First-principles data

Calculations on 4H-SiC (under uniaxial strain of +2% in the [11-20] direction, other dimensions fixed) with Tersoff (force field) yield a lowest optical phonon at the zone centre (negative if imaginary) of 212.0 cm⁻¹. Calculations on Co1 Ni1 Si4 (P4/mmm, no. 123) (under biaxial strain of -2% in the (001) plane) with DFT-PBEsol yield a lowest optical phonon at the zone centre (negative if imaginary) of 197.3 cm⁻¹. Calculations on S2 W1 (P6_3/mmc, no. 194) ((0001) plane strained biaxially by +2.4%, remaining dimensions unchanged) with PBE+D3(BJ) yield a lowest optical phonon at the zone centre (negative if imaginary) of 26.74 cm⁻¹, a mean electronic relative permittivity of 11.78 and a long-wavelength refractive index (mean over directions) of 3.433. In experiments on unstrained S2 W1 (3R, R3m), the electronic permittivity is 6.8 (along c, from reflectance at 0.83 um, at liquid-nitrogen temperature). In experiments on unstrained S2 W1 (layered, uniaxial, P63/mmc), the refractive index is 2.44 (at 1550 nm, along c, spectroscopic ellipsometry). With DFT-PBEsol, we obtain for gamma-TiH (P42/mmc) (-2.4% biaxial strain in the (001) plane) a lowest optical phonon at the zone centre (negative if imaginary) of 194.0 cm⁻¹. With r2SCAN+D4, we obtain for Bi1 K1 O2 (P4mm, no. 99) a lowest optical phonon at the zone centre (negative if imaginary) of 152.0 cm⁻¹. With DFT-PBE, we obtain for ordered PbS0.5Se0.5 (P3m1, no. 156) a lowest optical phonon at the zone centre (negative if imaginary) of 39.67 cm⁻¹. With PBE+D3(BJ), we obtain for Sb2 Se2 Te1 (R-3m, no. 166) ((0001) plane strained biaxially by +3%, remaining dimensions unchanged) a lowest optical phonon at the zone centre (negative if imaginary) of 48.99 cm⁻¹. With RPBE, we obtain for ordered CsBr0.5I0.5 (P4/mmm, no. 123) a lowest optical phonon at the zone centre (negative if imaginary) of 18.47 cm⁻¹. With PET-OMat-S (machine-learned potential), we obtain for As2 Ga1 In2 N1 (P3m1, no. 156) a lowest optical phonon at the zone centre (negative if imaginary) of 18.09 cm⁻¹. Calculations on Ge1 O4 Pb1 (I4_1md, no. 109) with MACE-MPA-0 (machine-learned potential) yield a lowest optical phonon at the zone centre (negative if imaginary) of 13.23 cm⁻¹. Calculations on MgZnSi2O6 (R3) with MACE-MPA-0+D3(BJ) (machine-learned potential) yield a lowest optical phonon at the zone centre (negative if imaginary) of 150.5 cm⁻¹. With DFT-PBEsol, we obtain for Ag1 Lu2 Tl1 (Fm-3m, no. 225) (pressure: 1.5 GPa) a lowest optical phonon at the zone centre (negative if imaginary) of 69.81 cm⁻¹. With r2SCAN+rVV10, we obtain for ordered Sn0.5Ge0.25Si0.25 (P-4m2, no. 115) a lowest optical phonon at the zone centre (negative if imaginary) of 60.78 cm⁻¹. Calculations on a sheet of NbS2 (+6% biaxial strain in its plane) with revPBE yield a lowest optical phonon at the zone centre (negative if imaginary) of 157.6 cm⁻¹. With PET-OMat-S (machine-learned potential), we obtain for In2NiSn (Fm-3m) a lowest optical phonon at the zone centre (negative if imaginary) of -79.80 cm⁻¹. Calculations on Na2TaSbO6 (Fm-3m) (at 12 GPa) with PET-MAD-S 1.6+D3(BJ) (machine-learned potential) yield a lowest optical phonon at the zone centre (negative if imaginary) of -200.7 cm⁻¹. Calculations on SrBiO2I (Cmcm) with DFT-PBEsol yield a lowest optical phonon at the zone centre (negative if imaginary) of 54.91 cm⁻¹, a mean electronic relative permittivity of 5.067 and a long-wavelength refractive index (mean over directions) of 2.251. Calculations on O6 Sn1 Sr1 Ti2 (P4mm, no. 99) with DFT-PBEsol yield a lowest optical phonon at the zone centre (negative if imaginary) of -100.7 cm⁻¹. Calculations on ZnSnAs2 (I-42d) (on the lattice of ZnSnSb2) with DFT-PBEsol yield a lowest optical phonon at the zone centre (negative if imaginary) of 66.78 cm⁻¹. Calculations on hexagonal WN (P-6m2, no. 187) (under biaxial strain of -1% in the (11-20) plane) with DFT-PBEsol yield a lowest optical phonon at the zone centre (negative if imaginary) of 494.4 cm⁻¹. Calculations on Al1 N2 W1 (P-3m1, no. 164) with DFT-PBEsol yield a lowest optical phonon at the zone centre (negative if imaginary) of 216.2 cm⁻¹. With DFT-PBEsol, we obtain for ordered Mg0.5Zn0.5Se (R-3m, no. 166) (+1% uniaxial strain parallel to [0001]) a lowest optical phonon at the zone centre (negative if imaginary) of 61.69 cm⁻¹. With MACE-MPA-0 (machine-learned potential), we obtain for Mg1 O7 Zn6 (C2/m, no. 12) a lowest optical phonon at the zone centre (negative if imaginary) of 101.6 cm⁻¹. With DFT-PBE, we obtain for As1 Os1 P1 (Pmn2_1, no. 31) (pressure: 6 GPa) a lowest optical phonon at the zone centre (negative if imaginary) of 138.0 cm⁻¹. Calculations on Au4PbSnP4 (Amm2) with PET-OMat-S (machine-learned potential) yield a lowest optical phonon at the zone centre (negative if imaginary) of 14.69 cm⁻¹. With DFT (r2SCAN), we obtain for Ga1 In2 P1 Sb2 (I-4m2, no. 119) (under uniaxial strain of +2% in the [001] direction, other dimensions fixed) a lowest optical phonon at the zone centre (negative if imaginary) of 49.36 cm⁻¹. With DFT-PBE, we obtain for Ge1 In2 O7 Si1 (Cm, no. 8) ((100) plane strained biaxially by +1.5%, remaining dimensions unchanged) a lowest optical phonon at the zone centre (negative if imaginary) of 95.26 cm⁻¹. Calculations on Ti2AgIn (P4mm) (+2% uniaxial strain along [100], other dimensions held) with PET-OMat-S (machine-learned potential) yield a lowest optical phonon at the zone centre (negative if imaginary) of 104.4 cm⁻¹. With BLYP, we obtain for O3 W1 (Pm-3m, no. 221) (under biaxial strain of +0.75% in the (001) plane) a lowest optical phonon at the zone centre (negative if imaginary) of -317.6 cm⁻¹. Calculations on full-Heusler NbFe2Al (Fm-3m) (+0.75% biaxial strain in the (001) plane) with PET-OMat-S (machine-learned potential) yield a lowest optical phonon at the zone centre (negative if imaginary) of 220.9 cm⁻¹. With MACE-MPA-0 (machine-learned potential), we obtain for Br3 Cl3 K2 Ru1 (R3m, no. 160) a lowest optical phonon at the zone centre (negative if imaginary) of -33.36 cm⁻¹. With SevenNet-0 (machine-learned potential), we obtain for WTi3O8 (C222) a lowest optical phonon at the zone centre (negative if imaginary) of 66.95 cm⁻¹.